Calculated properties

formula, symmetry, system, method, remark, top optical phonon [cm⁻¹], lab value
InTe, P63/mmc, -0.8% uniaxial strain along [11-20], PBE+D3(BJ), without LO-TO splitting, 203, -
Ga3AsSb2, "Imm2, orthorhombic", -, PET-MAD-S 1.6 (machine-learned potential), without LO-TO splitting, 251, -
WMoO6, P4mm, at 9 GPa, PBEsol, without LO-TO splitting, 1069, -
ScBAlN3, "P3m1, trigonal", -, PET-OMAD-S (machine-learned potential), without LO-TO splitting, 1030, -
Ti2CO2, "I-4m2, tetragonal", at 2 GPa, MACE-MPA-0 (machine-learned potential), without LO-TO splitting, 643, -
CsZn2Al2, "I4/mmm, tetragonal", -, PBEsol, without LO-TO splitting, 246, -
α-titanium, "P63/mmc, hexagonal", "+1.5% uniaxial strain along [1-100], other dimensions held", PBE, without LO-TO splitting, 173, -
Ga3P2As, "P3m1, trigonal", on the lattice of In3P2As, PBE, without LO-TO splitting, 271, -
HfZrS4, P2/m, "+2% biaxial strain in the (100) plane, other dimensions held", PBE+D3(BJ), without LO-TO splitting, 318, -
VW3, "Cmmm, orthorhombic", +0.8% biaxial strain in the (010) plane, PBEsol, without LO-TO splitting, 267, -
zincblende zinc(II) oxide, -, -, r²SCAN, doubtful; without LO-TO splitting, 394, "ZnO (P63mc): highest zone-centre phonon 552 cm⁻¹ (the silent B1 mode, at 10 K, by inelastic neutron scattering, on a single crystal)"
TiIn, "P4/mmm, tetragonal", on the lattice of TiAl, PBE, without LO-TO splitting, 310, -
ScHO2, Cmc21, -, rev-vdW-DF2, without LO-TO splitting, 3085, -
Sr4SbNbS8, "C2/m, monoclinic", -, PET-OMat-S (machine-learned potential), without LO-TO splitting, 347, -
Ba3SeTe2, P-6m2, -, rev-vdW-DF2, without LO-TO splitting, 141, -
L10 FeNi, P4/mmm, +1% biaxial strain in the (001) plane, EAM (force field), without LO-TO splitting, 518, -